Calculated properties

r²SCAN+rVV10 predicts that Cu2MnHfS4 (I-42m) (+2% biaxial strain in the (010) plane, other dimensions held) has a hole conductivity effective mass (directional harmonic mean) of 1.476 m₀ and a highest spin moment of any atom of 4.385 μB.
HSE06+D3(BJ) gives C4H4GaI3N2 (P-1) (ε_biax = -3.6% in the (010) plane, all other strains zero) a calculated E_g of 3.22 eV.
PBEsol predicts that ordered Al0.6In0.4N (Immm) (remark: doubtful) has an average electron effective mass of 0.31 m₀.
HSE06 gives NiCaO2 (P4/mmm) (P = 4 GPa) (remark: doubtful) a calculated E_g^dir of 2.539 eV.
MACE-MPA-0 (machine-learned potential) gives Al2Cu4AgNi5 (Cm) a lowest zone-center optical phonon frequency (negative if imaginary) of 95.04 1/cm.
Stillinger-Weber (force field) gives ordered Hg0.5Zn0.5S0.75Te0.25 (R3m) (remark: without LO-TO splitting) a top zone-centre optical mode of 443 1/cm.
PBEsol+D3(BJ) gives ordered Cd0.5Zn0.5 (Pm-3m) an atomic volume of 16.8 Å3/atom.
r2SCAN predicts that Al3Ti2Hf2 (P6/mmm) (uniaxially strained by -1.5% along [1-100]) has a lattice parameter a of 5.187 Å, a cell length c of 5.174 Å, a D_calc of 7.290 g cm⁻³, a nearest-neighbor distance averaged over all atoms of 2.656 Å, a shortest center-to-vertex distance in the Al coordination polyhedron of 2.593 Å and a longest Al bond length in the first coordination shell of 2.993 Å.
PBEsol gives ordered Sn0.25Si0.75 (P-4m2) (fixed GeSi3 cell) a calculated E_g of 0.00 eV.
HSE06+D3(BJ) predicts that AuI (Cmcm) has an atomic volume of 31.3 Å3/atom. Experiment gives AuI (P42/ncm) a volume of 32.48 Å³/atom (diffraction).
r2SCAN predicts that monoclinic Gd2O3 (C2/m) (remark: doubtful: it includes the strain energy of another functional's geometry) has an E_form of -3.75 eV per atom. In the lab, it shows a formation enthalpy of -1819.6 kJ/mol, or -3.7718 eV/atom (monoclinic, 298 K).
PBE0 gives K4Na2SbBi (P-6m2) (-3.6% uniaxial strain along [1-100]) a calculated E_g of 1.17 eV.